Compound & Space group & Case & Functional & Remark & Result & observed \\
\hline
monoclinic Pt₃NiSi₄ & Pm & under biaxial strain of -1% in the (010) plane & PBE & - & average volume per atom 14.5 A^3/atom & - \\
BaTiO3 & Amm2 & +1.2% biaxial strain in the (001) plane & LDA & - & E_strain 4.154 meV per atom; mean in-plane stress (negative in compression) 4.412 GPa & - \\
trigonal ZrMoN₂ & P3̄m1 & - & PET-MAD-S 1.6 (machine-learned potential) & - & E_form -0.99 eV/atom & - \\
monoclinic Mg₂Cd₂CaZnS₆ & Cm & - & r2SCAN & - & E_form -1.33 eV/atom & - \\
Ta₃Se₄S₂ & - & freestanding sheet, same cell size and shape as Pt₃Se₄S₂ & PBEsol & - & density of states within about 0.2 eV of the Fermi energy 0.528 states/eV per atom & - \\
orthorhombic AgNiAl₂ & Pmm2 & under 16 GPa pressure & r2SCAN & - & average volume per atom 12.9 A^3/atom & - \\
trigonal Li₂ZrF₆ & - & - & PBE & - & average volume per atom 11.5 A^3/atom & volume = 11.09 Å³/atom (diffraction) \\
Li7TaO6 & R3 & - & PBEsol & - & average volume per atom 9.2 A^3/atom & - \\
rhombohedral YTaAg₂Cu₈ & R3m & - & SevenNet-l3i5 (machine-learned potential) & without LO-TO splitting & highest Γ-point phonon frequency 319 cm^-1 & - \\
monoclinic Ni₃Ag₃Sn₂ & Pm & - & PET-OMat-S (machine-learned potential) & - & bulk modulus B 99 GPa & - \\
orthorhombic AsSI & Pnma & under biaxial strain of +1% in the (001) plane & r2SCAN+D3(BJ) & - & E_strain 0.776 meV per atom; mean in-plane stress (negative in compression) 0.490 GPa & - \\
marcasite-type RuSb₂ & - & under biaxial strain of +1.2% in the (001) plane & SCAN & - & E_strain 6.110 meV per atom; mean in-plane stress (negative in compression) 3.847 GPa & - \\